* SnSi₅C₆ [R3, no. 146]: PET-OMAD-S (machine-learned potential) mean atomic volume 11 Å3/atom
* Ba₃IrO₆ [C2/m, no. 12], -1.2% biaxial strain in the (010) plane: MACE-MPA-0 (machine-learned potential) mean atomic volume 17 Å3/atom
* Sr2RuAlS6 [Fm-3m]: r2SCAN mean atomic volume 21 Å3/atom
* In₃PAs₂ [Imm2, no. 44]: r2SCAN mean atomic volume 28 Å3/atom
* Zr₂N₂Te [Immm, no. 71], +2% biaxial strain in the (001) plane: PET-OMat-S (machine-learned potential) mean atomic volume 20 Å3/atom
* B2 TiAu [Pm-3m]: PBEsol mean atomic volume 17 Å3/atom; vs measured: volume 17.23 Å³/atom (diffraction)
* Hf₃FeIr₂ [P4/mmm, no. 123], -1.2% biaxial strain in the (001) plane: SOGGA mean atomic volume 16 Å3/atom
* Na₅HF₄ [C2/m, no. 12], -0.5% biaxial strain in the (010) plane: r2SCAN mean atomic volume 12 Å3/atom
* ordered Ta₀.₅Nb₀.₅WCo₄ [P3m1, no. 156]: BEEF-vdW mean atomic volume 12 Å3/atom
* alpha-cristobalite silica [P4₁2₁2, no. 92]: MS2 mean atomic volume 14 Å3/atom; vs measured: volume 14.35 Å³/atom (diffraction)
* La₃MnFeSb₃O₁₄ [R-3m, no. 166]: PBEsol mean atomic volume 13 Å3/atom
* paraguanajuatite (bismuth selenide), -0.5% uniaxial strain along [11-20]: HSE06+D3 mean atomic volume 29 Å3/atom; vs measured: unstrained Bi2Se3 (R-3m): volume 28.38 Å³/atom (diffraction)
* Cu₃Ag₂In [C2, no. 5]: SevenNet-0 (machine-learned potential) (remark: doubtful: it relaxed to a cell whose proportions differ from the given one's by over 8%) mean atomic volume 16 Å3/atom
* Ti₃RuZn₂ [I4/mmm, no. 139], I4/mmm order with 56% unlike pairs: PET-OMat-S (machine-learned potential) mean atomic volume 15 Å3/atom
* Cd₄Hf₃SnO₁₂ [P-1, no. 2], +1.5% uniaxial strain along [001]: r2SCAN mean atomic volume 12 Å3/atom
* beta-diniobium carbide: PET-OMat-S (machine-learned potential) mean atomic volume 14 Å3/atom
* ordered In₀.₂₅Ga₀.₇₅P₀.₂₅Sb₀.₇₅ [P3m1, no. 156]: r2SCAN-L mean atomic volume 28 Å3/atom
* IrCo₂Pd₂ [P4/n, no. 85]: MACE-MPA-0 (machine-learned potential) mean atomic volume 14 Å3/atom
* CH₃I [P2₁/c, no. 14]: PBEsol+D3(BJ) mean atomic volume 14 Å3/atom
* C4H6N4O4 [R-3], at 4 GPa: r2SCAN+D3(BJ) mean atomic volume 8 Å3/atom; vs measured: C4H6N4O4 (R-3) at ambient pressure: volume 9.41 Å³/atom (293 K, diffraction)
* CuTlS₂ [P-4m2, no. 115]: r2SCAN mean atomic volume 22 Å3/atom; vs measured: CuTlS2 (I-42d): volume 21.87 Å³/atom (diffraction)
* C₁₀H₆Br₂CuI₄N₂ [P-1, no. 2]: rVV10 mean atomic volume 18 Å3/atom; vs measured: volume 18.18 Å³/atom (293 K, diffraction)
* HfZrSi2C4 [P3m1], +3% biaxial strain in the (0001) plane: PBEsol mean atomic volume 14 Å3/atom
* ZrCdAl₂ [P4/mmm, no. 123]: HSEsol+SOC mean atomic volume 18 Å3/atom
* C₂Si₃ [Imma, no. 74]: r2SCAN mean atomic volume 12 Å3/atom
* MgPd₄Zn₂Ga [Cmmm, no. 65]: PBEsol mean atomic volume 14 Å3/atom
* V6Pb2O [P-3m1]: PBEsol mean atomic volume 14 Å3/atom
* Hf3MoCo2Ge3 [Amm2]: HSE06 mean atomic volume 16 Å3/atom
* TiWCo₅RhAl₄ [Pmmm, no. 47]: MACE-MPA-0 (machine-learned potential) mean atomic volume 13 Å3/atom
* Ti3Rh2Cu2Al [Pmm2]: PBEsol mean atomic volume 14 Å3/atom
* Hg₃Zn₄Te₇ [R3m, no. 160], R3m order with 29% unlike pairs: Stillinger-Weber (force field) mean atomic volume 31 Å3/atom
* ordered Hf₀.₅Zr₀.₅RuN₂ [P3m1, no. 156]: rev-vdW-DF2 mean atomic volume 13 Å3/atom